Computed values

With the study of a defect (r2SCAN, against HSE06's band edges, with one trapped carrier's self-interaction removed), we obtain for the point defect P_{S} in CdSc₂S₄ thiospinel an E_f(defect) at E_F = (E_V + E_C)/2 for the most favorable chemical potentials of 1.68 eV. Calculations on Cs₂KH₃ in P4/mmm, tetragonal with r2SCAN+rVV10 yield a ΔH_f of -0.27 eV atom⁻¹. Calculations on BaHfSe₃ in P6₃/mmc, hexagonal with PBE yield a theoretical band-gap energy of 0.00 eV. Calculations on CuScO₂ grown in a hydrogen ambient (10^−2 bar, 1100 °C, anion share 0.53, Cu share 1) with Mg at a doping level of 10^20.2 cm⁻³ and given a post-growth anneal at 775 °C with HSE06 defect energies in mass-action equilibrium (remark: hydrogen from H2 or its compound with the anion, whichever gives it the lower chemical potential) yield a base-10 logarithm of the hole concentration per cm³ of 19.31, a log₁₀(compensating charge density/cm⁻³) of 17.48 and a supersaturation Δμ of 0.0310 eV. With LDA (charged gate), we obtain for H|Si5|H at +1.5% strain with 8.5×10¹² holes per cm² a Stark-effect gap shift ΔE_g of -47 meV, a voltage on the gate of -1.08 V and a capacitive equivalent thickness of 1.80 nm. Calculations on Zn₄P₆ON₁₂ in I4̄3m, cubic with r2SCAN yield a total magnetic moment per atom of 0.00 μB per atom. Calculations on B2 ScRh in Pm3̄m, cubic with r2SCAN yield a total magnetic moment per atom of 0.00 μB per atom. Calculations on a (1 1 0)-oriented surface of Pd₃Te₂ in Cmcm, orthorhombic (another termination) with r2SCAN yield a specific surface energy of 0.55 J m⁻². With r2SCAN+rVV10, we obtain for Al₂TeO₆ in P3̄1m, trigonal an atomic volume of 9.2 Å^3/atom. With r2SCAN, we obtain for CuIn₂Se₃Br in Cm, monoclinic a density of 5.16 g/cm^3, an energy above the lowest-energy combination of other phases of 65 meV/atom and a crystal binding energy relative to isolated atoms of 3.13 eV atom⁻¹. Calculations on Sc₃Si₅/Si (1/3 Ga in plane 1, doping 3 × 10²⁰ cm⁻³) with PBE yield an n-type barrier height φ_Bn of 0.260 eV, a work of separation of 2.64 J m⁻², a depth of E_F in the slab's own bands of 0.00 eV and a log10 of ρ_c for the p-type contact of -8.81 Ω cm². In experiments on Rb3MgH5 (P4/ncc), the volume is 22.23 Å³/atom (diffraction). With r2SCAN, we obtain for Rb₃MgH₅ in P4/mmm, tetragonal an atomic volume of 19.4 Å^3/atom. With r2SCAN, we obtain for cubic Laves phase CaIr₂ an atomic volume of 17.8 Å^3/atom. Calculations on a (1 1 2)-oriented surface of KTh₂C₂Te₂ in C2/m, monoclinic with r2SCAN+rVV10 yield a vacuum work function of 3.34 eV. Calculations on TlAc₂I₂ in R3̄m, rhombohedral with rev-vdW-DF2 yield a density of 7.14 g/cm^3, an energy above the lowest-energy combination of other phases of 50 meV/atom and a density of states at the Fermi energy of 0.50 per eV per atom. With r2SCAN, we obtain for Ba₂ZrTiO₆ in Fm3̄m, cubic a ΔH_f of -3.50 eV atom⁻¹. Calculations on Zn₂HfTiN₄ in Pmc2₁, orthorhombic with HSE06+D3 yield a theoretical minimum direct band gap of 2.46 eV, a density of 7.75 g/cm^3 and an energy above the lowest-energy combination of other phases of 32 meV/atom. Calculations on Si₂O(PO₄)₂ in R3̄m, rhombohedral with r2SCAN yield a r2SCAN-calculated ε_inf of 2.26. Calculations on RbKGeF₆ in F4̄3m, cubic with r2SCAN yield a density of 3.54 g/cm^3, an energy above the lowest-energy combination of other phases of 10 meV/atom and a crystal binding energy relative to isolated atoms of 4.19 eV atom⁻¹. Calculations on the (201) surface of BaSm2PdO5 in P4/mbm with r2SCAN yield a specific surface energy of 1.47 J m⁻². Calculations on a (0001)-oriented surface of Lu₅Rh₃ in P6₃/mcm, hexagonal with PBE yield a specific surface energy of 1.01 J m⁻². With r2SCAN, we obtain for Pt₆In₄B in R3̄m, rhombohedral a theoretical band-gap energy of 0.00 eV. With HSE (33% exact exchange) defect energies in mass action, we obtain for SnS doped to 10^19.4 cm⁻³ with sodium, grown at 380 °C in 10^−4 bar of hydrogen with the anion chemical potential a fraction 1 of the way from the anion-poor to the anion-rich limit, and subsequently annealed at 350 °C (remark: hydrogen from H2 or its compound with the anion, whichever gives it the lower chemical potential) a base-10 logarithm of the hole concentration per cm³ of 19.40, a log₁₀(compensating charge density/cm⁻³) of 14.56, a decimal logarithm of the solubility in atoms per cubic centimetre of 19.37 and a supersaturation Δμ of 0.00776 eV. Calculations on SrCl₂ in P4/nmm, tetragonal with r2SCAN+rVV10 yield a total magnetic moment per atom of 0.00 μB per atom.